Crystal, Space group, System, Functional, Remark, Result, expt.
LuLaO2, R-3m, "(11-20) surface, 6.7 Å film", r2SCAN+D4, -, density of states N(E) averaged over approximately EF ± 0.2 eV 0.470 states/eV per atom, -
Ir3Ni7, C2/m, "(100) surface, 12.6 Å film", r2SCAN+rVV10, -, density of states N(E) averaged over approximately EF ± 0.2 eV 1.629 states/eV per atom, -
tetragonal PuTe2 (plutonium ditelluride), "P4/nmm, tetragonal", -, hybrid DFT (HSE06), -, density of states N(E) averaged over approximately EF ± 0.2 eV 0.213 states/eV per atom; spin polarisation in the vicinity of the Fermi level 38.47 %; highest spin moment of any atom 4.916 Bohr magnetons, -
tetragonal IrCuZnGa, "I-4m2, tetragonal", "(1 0 0) face, 7.6-Å-thick slab", HSE12, -, density of states N(E) averaged over approximately EF ± 0.2 eV 0.263 states/eV per atom, -
monoclinic Ti2Pd5, "C2/c, monoclinic", "(0 0 1) face, 7.1-Å-thick slab", DFT-PBEsol, -, density of states N(E) averaged over approximately EF ± 0.2 eV 0.748 states/eV per atom, -
CoPd, R-3m, -, HSE12s, "doubtful: the cells may be in different spin or electronic states, so their differences needn't come from the stated change", density of states N(E) averaged over approximately EF ± 0.2 eV 0.378 states/eV per atom; spin polarisation in the vicinity of the Fermi level -39.61 %; highest spin moment of any atom 2.482 Bohr magnetons, "CoPd (alloy, Fm-3m): ordered moment = 2 μB (for Co, neutron diffuse scattering)"
trigonal NiCu5, "P-3m1, trigonal", -, HISS, -, density of states N(E) averaged over approximately EF ± 0.2 eV 0.199 states/eV per atom; spin polarisation in the vicinity of the Fermi level 0.28 %; highest spin moment of any atom 1.115 Bohr magnetons, -
tetragonal Co4Pt3Pd2Ni, "P4/mmm, tetragonal", -, DFT (r2SCAN), -, density of states N(E) averaged over approximately EF ± 0.2 eV 0.895 states/eV per atom; spin polarisation in the vicinity of the Fermi level -67.29 %; highest spin moment of any atom 2.175 Bohr magnetons, -
rhombohedral Mg4PdAu2, "R-3m, rhombohedral", "(0001) face, 21.9-Å-thick slab", SOGGA, -, density of states N(E) averaged over approximately EF ± 0.2 eV 0.352 states/eV per atom, -
tetragonal ScNi2B2C (scandium nickel borocarbide), "I4/mmm, tetragonal", -, r2SCAN+rVV10, -, density of states N(E) averaged over approximately EF ± 0.2 eV 0.507 states/eV per atom, -
Mn3Sn, -, "(10-10) film, approximately 9 Å thick, with Pb on the outermost Sn sites", BEEF-vdW, -, density of states N(E) averaged over approximately EF ± 0.2 eV 1.224 states/eV per atom; spin polarisation in the vicinity of the Fermi level 25.57 %; highest spin moment of any atom 2.209 Bohr magnetons, -
tetragonal Ta2AuAl, "P4/mmm, tetragonal", "(1 1 0) face, 6.0-Å-thick slab", hybrid DFT (HSE06), -, density of states N(E) averaged over approximately EF ± 0.2 eV 0.474 states/eV per atom, -
MgScGa, P63/mmc, "(10-10) surface, 8.2 Å film", optB88-vdW, -, density of states N(E) averaged over approximately EF ± 0.2 eV 1.089 states/eV per atom, -
IrRh2In3, -, "(010) film, roughly 13 Å in thickness, a {110} face of the cubic parent, outermost indium substituted with thallium", hybrid DFT (HSE06), -, density of states N(E) averaged over approximately EF ± 0.2 eV 0.359 states/eV per atom, -
monoclinic CoSi (cobalt monosilicide), "P2_1/c, monoclinic", -, DFT-PBEsol, -, density of states N(E) averaged over approximately EF ± 0.2 eV 0.164 states/eV per atom, -
orthorhombic W7Ag, "Cmmm, orthorhombic", "(0 1 0) face, 8.9-Å-thick slab", HISS, -, density of states N(E) averaged over approximately EF ± 0.2 eV 0.556 states/eV per atom, -
Mn2FeGe, -, "(110) film, roughly 8 angstroms thick", DFT-PBEsol, doubtful, density of states N(E) averaged over approximately EF ± 0.2 eV 1.026 states/eV per atom; spin polarisation in the vicinity of the Fermi level 8.40 %; highest spin moment of any atom 2.737 Bohr magnetons, -
cubic CuGaGe, "F-43m, cubic", "(1 1 0) face, 4.1-Å-thick slab", hybrid DFT (HSE06), doubtful, density of states N(E) averaged over approximately EF ± 0.2 eV 0.354 states/eV per atom, -
Y4AsTe3, I4/mmm, "(100) surface, 9.0 Å film", r2SCAN+SOC, doubtful, density of states N(E) averaged over approximately EF ± 0.2 eV 0.439 states/eV per atom, -
rhombohedral Pd2Ni3, "R-3m, rhombohedral", "(10-11) face, 9.0-Å-thick slab", vdW-DF2, -, density of states N(E) averaged over approximately EF ± 0.2 eV 1.615 states/eV per atom; spin polarisation in the vicinity of the Fermi level -59.35 %; highest spin moment of any atom 0.746 Bohr magnetons, -
Ni3Bi2Te2, -, "(001) film, about 12 Å thick (on the ordered crystal's own axes), with As for the outermost Bi", HISS, -, density of states N(E) averaged over approximately EF ± 0.2 eV 0.372 states/eV per atom, -
hexagonal HfPdSi, "P-62m, hexagonal", "(10-10) face, 7.6-Å-thick slab", DFT-PBEsol, -, density of states N(E) averaged over approximately EF ± 0.2 eV 0.481 states/eV per atom, -
hexagonal Ag2PdSn, "P-6m2, hexagonal", -, hybrid DFT (HSE06), -, density of states N(E) averaged over approximately EF ± 0.2 eV 0.390 states/eV per atom; Fermi-surface average of vF 7.948 10⁵ m/s, -
trigonal YSc2S3, "P-3m1, trigonal", "(10-10) face, 6.4-Å-thick slab", DFT (LDA), -, density of states N(E) averaged over approximately EF ± 0.2 eV 0.849 states/eV per atom, -